{"compound": "C15 Fe2Zr", "space_group": "Fd-3m", "system": "(001) in-plane biaxial strain of -1.5%", "method": "PBEsol", "mean atomic volume [Å³/atom]": 13.6, "measured": "unstrained Fe2Zr (Fd-3m): volume = 14.83 Å³/atom (diffraction)"}
{"compound": "Co2TiSi2", "space_group": "I4/mmm", "method": "WC", "mean atomic volume [Å³/atom]": 12.6}
{"compound": "Ge2H4O2SSe", "space_group": "Pc", "method": "rVV10", "mean atomic volume [Å³/atom]": 14.8}
{"compound": "C4H9PO4Se", "space_group": "Pc", "method": "r²SCAN+rVV10", "mean atomic volume [Å³/atom]": 11.0}